Within HSE06+D3(BJ), BiCdSbF8 (Cm, No. 8) (remark: without LO-TO splitting) is found to have a highest Γ-point phonon frequency of 550 cm^-1.

Within vdW-DF3-opt1, 1T-TiSe2 (P-3m1, No. 164) (+1.2% uniaxial strain along [1-100]) is found to have an atomic volume of 21 Å3/atom. When unstrained TiSe2 (P-3m1) is measured, the volume is 21.60 Å³/atom (diffraction).

Al4Ti2Zr (I4/mmm, No. 139) was studied in r2SCAN meta-GGA, where its DOS near E_F (about ±0.2 eV) equals 0.685 states/eV per atom.

Mo3TaHf2 (P4mm, No. 99) was studied in HSE06 hybrid DFT, where its atomic volume equals 18 Å3/atom.

K2HfBrI5 (I4mm) was studied in GGA-PBEsol (remark: doubtful), where its CBM effective mass equals 0.85 m_0.

GaZn2Pt (P4/mmm, No. 123) was studied in GGA-PBEsol, where its bulk elastic modulus equals 132 GPa.

La2Mn2O3S2 (I4/mmm) was studied in PET-OMat-S (machine-learned potential) (remark: not the ground state), where its elastic constant C44 equals 29.64 GPa, its ν (Hill average) equals 0.281, its longitudinal sound velocity v_l (polycrystalline) equals 5.019 km/s, its polycrystalline shear wave velocity equals 2.770 km/s and its θ_D from elastic constants equals 354.1 K.

Within DD-RSH-CAM, GaSeF (C2/m, No. 12) is found to have a calculated smallest direct gap of 3.981 eV.